DFT results

GaIn2Zr (space group I4/mmm, no. 139), at 1 GPa
functional: PET-MAD-S 1.6 (machine-learned potential)
remark: without LO-TO splitting
highest-frequency Γ mode without LO–TO splitting: 195 cm^-1

FeRh2In (space group R-3m), +2% biaxial strain in the (0001) plane
functional: HSE
remark: not the ground state
density of states within about 0.4 eV of the Fermi energy: 0.355 states/eV per atom
highest Gamma-point phonon wavenumber of the calculated cell: 211.6 cm^-1
largest local spin magnetic moment μ_spin: 3.814 μB
strain energy Es: 11.86 meV/atom
average in-plane stress (tensile positive): 6.289 GPa

ScBaSiF (space group P4/nmm, no. 129), +0.75% biaxial strain in the (100) plane
functional: HISS
mean atomic volume: 25 A^3/atom

Bi2Na2O2SSe (space group P4mm, no. 99), +1.5% uniaxial strain along [001]
functional: DD-RSH-CAM
theoretical energy band gap: 1.9 eV

MoPdGa (space group P-6m2)
functional: GGA-PBEsol
phonon contribution to the basal-plane electrical resistivity at room temperature: 46.94 μΩ·cm
300 K lattice-scattering resistivity along c: 42.39 μΩ·cm
electron-phonon coupling parameter: 0.929
electronic mean free path at room temperature: 2.438 nm

PdBaGeSi2 (space group I4mm, no. 107)
functional: rSCAN
mean atomic volume: 21 A^3/atom

Mg4STe3 (space group R3m)
functional: PET-OMat-S (machine-learned potential)
B0: 37 GPa

MgGa2TeSe3 (space group P1)
functional: r²SCAN
mean atomic volume: 27 A^3/atom

Zn2MnBa2Sb2O2 (space group I4/mmm, no. 139)
functional: HSE
mean atomic volume: 22 A^3/atom

rhombohedral Al4C3
functional: SevenNet-l3i5 (machine-learned potential)
mean atomic volume: 12 A^3/atom
experiment: volume 11.42 Å³/atom (diffraction)

Lu3InC2F4 (space group Cm)
functional: r2SCAN+D3(BJ)
theoretical energy band gap: 1.7 eV

RuW2Ta2 (space group I4/mmm, no. 139)
functional: GGA-PBEsol
enthalpy of formation: -0.2 eV/atom

IrLiRb2Br6 (space group P-3m1, no. 164), +2.4% biaxial strain in the (11-20) plane
functional: r²SCAN
theoretical Eg (direct): 2.072 eV

Sn2AsSe (space group R-3m), on the lattice of Sn2AsTe
functional: HISS
theoretical energy band gap: 0.0 eV

φ-In2Ag (space group I4/mcm, no. 140), at 2 GPa
functional: PET-MAD-S 1.6 (machine-learned potential)
lowest zone-center optical phonon frequency (negative if imaginary): 39.48 cm^-1

ZrOHI (space group R-3m, no. 166)
functional: HSE06+D3(BJ)
theoretical energy band gap: 3.0 eV